First-principles data

Compound & Symmetry & System & Functional & Remark & Result & experimental value \\
\hline
TiRu2IrO8 & P2/m & - & MACE-MPA-0 (machine-learned potential) & - & atomic volume 11.0 Å³ per atom & - \\
Ta3Ge2Si4 & C2 & neutral Ge on the Si site (GeSi) (next to 2 Ge, 7 Si and 5 Ta), calculated in a cell of 27 atoms & DFT-PBE & - & density of states within about 0.4 eV of the Fermi energy 0.313 states/eV per atom & - \\
ordered Ti0.75Zr0.25S2 & P2/m & - & PBE+D3(BJ) & - & density of states within about 0.4 eV of the Fermi energy 0.180 states/eV per atom & - \\
theta-alumina & - & - & HSE06@PBE & - & computed band gap 6.38 eV & band gap = 7.4 eV (θ) \\
Hg2Al3InSe8 & C2 & - & PET-OMAD-S (machine-learned potential) & - & VRH shear modulus G 19.31 GPa; Young's modulus (Voigt–Reuss–Hill average) 48.48 GPa; Γ-point frequency of the computational cell's topmost phonon branch 380.0 cm-1; energy relative to the composition-weighted average of HgIn2Se4 and HgAl2Se4 in their I-4 forms 1.718 meV/atom & - \\
ordered WS0.25Se1.75 & P3m1 & neutral missing W atom (VW) (site 2 of 4), 36-atom supercell, elemental reference states & DFT (LDA) & doubtful: it includes the strain energy of another functional's geometry & defect formation enthalpy ΔHf 4.91 eV & - \\
Mg2Cd2S3Se & Cmmm & neutral Se vacancy, under -1% of biaxial strain in the (010) plane ({001} on the underlying tetragonal axes), 32-atom cell, from the pure elements & DFT (LDA) & doubtful: it includes the strain energy of another functional's geometry & defect formation enthalpy ΔHf 2.77 eV & - \\
Cu2ZnSnS4 & I-4 & Cr substituting for Sn, 1 in 4 & WC & doubtful: it includes the strain energy of another functional's geometry & substitution energy 0.01 eV & - \\
ZrMo2 & I41/amd & Hf-on-Zr substitution (HfZr), doped at 1 in 8, biaxially strained by -0.8% in the (001) plane & optB88-vdW & - & density of states within about 0.4 eV of the Fermi energy 0.635 states/eV per atom & - \\
NbSSe & P-3m1 & sheet, 1 layer & DFT-PBEsol & - & computed band gap 0.00 eV & - \\
ordered WS0.5Se1.5 & P3m1 & neutral Se on the S site (SeS), calculated in a cell of 24 atoms & PBE+D3(BJ) & - & average outward movement of the atoms coordinating the defect site 0.028 angstrom; maximum displacement of a host atom from its unrelaxed position 0.028 angstrom & - \\
WMoSi4 & C2/m & (100) surface, 11.7 Å film & DFT-PBEsol & - & density of states within about 0.2 eV of the Fermi energy 0.415 states/eV per atom & - \\
Ru2Pt & Immm & neutral missing Ru atom (VRu), calculated in a cell of 27 atoms & DFT-PBE & - & density of states within about 0.4 eV of the Fermi energy 1.095 states/eV per atom & - \\
RuNi2Si6 & Immm & neutral Ru interstitial (Ru_i), 36-atom supercell, elemental reference states & PET-OMat-S (machine-learned potential) & - & defect formation enthalpy ΔHf -0.83 eV & - \\
Y2ScNbO7 (010) surface & Cm & 9.6 Å thin film & DFT-PBE & - & valence band maximum below the vacuum level 5.55 eV & - \\
3C-silicon carbide (110) surface & F-43m & 4.7 Å film with H-terminated surfaces & DFT-PBE & - & electron affinity 2.52 eV & - \\
MgLaTl & P-62m & - & PET-OMat-S (machine-learned potential) & - & atomic volume 28.9 Å³ per atom & volume = 28.07 Å³/atom (diffraction) \\
Al8AsP3Sb4 & I-4m2 & - & DFT-PBE & - & me* 0.17 m₀ & - \\
3R-TaS2 & R3m & sheet, 1 layer & PET-OMAD-S (machine-learned potential) & doubtful: it includes the strain energy of another functional's geometry & E_form -1.11 eV atom⁻¹ & - \\
MnPtTe2 (10-10) surface & P-3m1 & 3.7 Å thin film & DFT-PBE & - & surface energy per unit area 0.24 J m⁻² & - \\
Nb2O5 & Pmmn & - & DFT-PBEsol & - & lattice parameter along the a axis 3.821 angstrom; b-axis lattice constant 12.89 angstrom; c-axis lattice parameter 3.951 angstrom; density ρ 4.535 g/cm3; avg. NN distance rNN 1.861 angstrom; shortest nearest-neighbor distance 1.788 angstrom & Nb2O5 (phase not stated): density = 4.55 g/cm³ \\
Sn2Ge2C & Cm & In-on-Sn substitution (InSn) (site 2 of 4), doped with 8.33% indium & DFT-PBE & - & density of states within about 0.4 eV of the Fermi energy 0.162 states/eV per atom & - \\
HfTa3C4 & R-3m & neutral Hf on the Ta site (HfTa) (site 1 of 2), calculated in a cell of 32 atoms & DFT-PBE & - & density of states within about 0.4 eV of the Fermi energy 0.283 states/eV per atom & - \\
Zr3Cu4Si2 & P-62m & - & DFT-PBE & - & computed band gap 0.00 eV & - \\
ScInO3 & R32 & neutral Sc on the In site (ScIn), 40-atom supercell, elemental reference states & PET-OMat-S (machine-learned potential) & - & defect formation enthalpy ΔHf -4.93 eV & - \\
TaMoS4 & P-6m2 & Sb-on-Mo substitution (SbMo), sublattice concentration 1/4 & PBE+D3(BJ) & - & lattice parameter along the a axis 3.305 angstrom; c-axis lattice parameter 11.90 angstrom; avg. dopant–NN distance (6 neighbors) 2.564 angstrom; lattice volume change on a per-atom basis 4.027 % & - \\
GeSi5N8 & I-4 & neutral N vacancy (next to 3 Si), 28-atom cell & DFT-r2SCAN & - & total spin magnetic moment of the cell 1 Bohr magnetons; maximum atom-resolved spin moment 0.217 Bohr magnetons & - \\
Nb6AsP5 & C2 & Zr-on-Nb substitution (ZrNb) (site 4 of 4), sublattice concentration 1/30 & r2SCAN+D3(BJ) & - & substitution energy -0.34 eV & - \\
iron trigallide & P42/mnm & - & revPBE & - & computed band gap 0.45 eV & - \\
ordered Ge1.5Si1.5N4 & C2 & neutral missing Ge atom (VGe) (site 2 of 2), calculated in a cell of 28 atoms & DFT-PBE & - & total spin magnetic moment of the cell 4 Bohr magnetons; maximum atom-resolved spin moment 0.248 Bohr magnetons & - \\
CdGeI4 & Pm & sheet, 2 layers & PBE+D3(BJ) & - & avg. NN distance rNN 3.003 angstrom; thickness excluding van der Waals radii 10.39 angstrom; average layer spacing d_avg 6.868 angstrom & - \\
WTiC2 (11-20) surface & R-3m & 4.6 Å thin film & DFT-PBE & - & density of states within about 0.2 eV of the Fermi energy 0.499 states/eV per atom & - \\